DFT results

compound & space group & case & theory & remark & result & experiment \\
\hline
tetragonal yttrium fluoroselenide & P4/nmm, No. 129 & - & PBEsol & - & volume 17 Å³/atom & YSeF (Pnma): volume 21.28 Å³/atom (diffraction) \\
trigonal Zn$_{3}$CdSSe$_{3}$ & P3m1, No. 156 & - & SCAN+rVV10 & - & formation energy -0.8 eV/atom & - \\
rhombohedral Sr$_{2}$AsI & R-3m, No. 166 & uniaxial [1-100] strain of +3% & HSE06 & without LO-TO splitting & highest zone-center phonon 152 cm-1 & - \\
Ti3Mn3Ir2RhSn3 & Imm2 & - & r2SCAN & - & formation energy -0.4 eV/atom & - \\
triclinic NbTe$_{2}$Br$_{2}$ & P-1, No. 2 & (001) in-plane biaxial strain of +4.5%, no out-of-plane cell relaxation & optB88-vdW & - & calculated band gap 0.5 eV & - \\
tetragonal Al$_{4}$AsS$_{3}$ & I4/mmm, No. 139 & uniaxial [001] strain of +1.2% & CHGNet 0.3.0 (machine-learned potential) & - & volume 19 Å³/atom & - \\
monoclinic GaSbTa$_{2}$O$_{8}$ & P2, No. 3 & - & DD-r²SCANH & - & calculated band gap 3.6 eV & - \\
orthorhombic Al$_{2}$ScSi & Cmcm, No. 63 & - & HSE06 & - & calculated band gap 0.0 eV & - \\